Simulation summary

Calculations on LaBiAl2O6 (space group R32) ((0001) biaxial strain, ε = -1%) with DFT (r2SCAN) yield a volume of 10.7 Å³/atom.

With PBE+D3, we obtain for hexagonal lithium phosphide (space group P63/mmc) ((0001) biaxial strain, ε = +2%) a volume of 14.4 Å³/atom. Experiment gives unstrained Li3P (P63/mmc) a volume of 14.63 Å³/atom (167 K, diffraction).

Calculations on Ti2InN (space group P63/mmc) (-2.25% uniaxial strain along [11-20]) with SevenNet-0 (machine-learned potential) yield a volume of 14.4 Å³/atom.

Calculations on Y3AlO6 (space group Cm) with MACE-MPA-0 (machine-learned potential) yield a volume of 14.9 Å³/atom.

Calculations on MnPd2 (space group Pnma) with DFT (LDA) yield a magnetization M of 0.00 μ_B/atom.

Calculations on beta-Si3N4 (space group P63/m) (at 9 GPa) with DFT-PBEsol yield an effective mass of electrons of 0.49 m_e. In the lab, Si3N4 (amorphous) shows an electron mass of 0.5 m_e (film, approximate value).

Calculations on 2H-SiC (space group P63mc) (-0.75% biaxial strain in the (0001) plane) with CHGNet 0.3.0 (machine-learned potential) yield a strain energy per atom of 1.068 meV/atom and a direction-averaged in-plane stress σip (positive for tension) of -2.324 GPa.

With LAK, we obtain for Lu2ZnS4 (space group Fd-3m) (remark: doubtful: it includes the strain energy of another functional's geometry) a formation energy of -2.00 eV per atom.

Calculations on Mn3Co2Ni (space group P-3m1) with DFT-PBE yield an electronic density of states near the Fermi level (within about 0.2 eV) of 0.722 states/eV per atom, a spin polarisation near the Fermi level of 84.52 % and a largest on-site spin moment of 3.099 μ_B.

Calculations on indium nitride (InN) (space group F-43m) with DFT (r2SCAN) yield a HV (empirical estimate) of 8.332 GPa, a polycrystalline P-wave velocity of 5.580 km s⁻¹, a polycrystalline transverse sound velocity of 2.844 km s⁻¹ and an elastic Debye temperature θD of 379.1 K. Experiment gives InN (P63mc) a Debye temperature of 660 K (298 K). Experiment gives InN (wurtzite, P63mc) a Knoop hardness of 1140 kgf/mm².

Calculations on indium monotelluride (InTe) (space group R3m) (lattice fixed to that of InSe) with PBE+D3(BJ) (remark: doubtful) yield a GH of 18.29 GPa, a VRH Young's modulus of 49.90 GPa, a C11 of 82.48 GPa, a C12 of 45.37 GPa, a C13 of 47.39 GPa and a C33 of 111.1 GPa.

Calculations on an isolated sheet of W2ReS5Se with DFT (LDA) (remark: doubtful) yield an E_vac − EF of 4.03 eV.

Calculations on GeSi2O6 (space group C222) ((001) biaxial strain, ε = +1.2%) with rigid-ion Morse (force field) yield a strain energy per atom of 1.731 meV/atom and a direction-averaged in-plane stress σip (positive for tension) of 1.545 GPa.

With DFT-PBE, we obtain for FePt6Zn5B3 (space group Cmcm) a magnetization M of 0.20 μ_B/atom.

Calculations on an isolated sheet of SnGeBi4Se8 (+2% in-plane biaxial strain) with HSE06+D3(BJ) (remark: doubtful: the step to a band edge, which was taken from another method's bands, may not hold here) yield a calculated band gap Eg of 0.00 eV.

With DFT-PBEsol, we obtain for CoCuAl3 (space group I4mm) a formation energy of -0.30 eV per atom.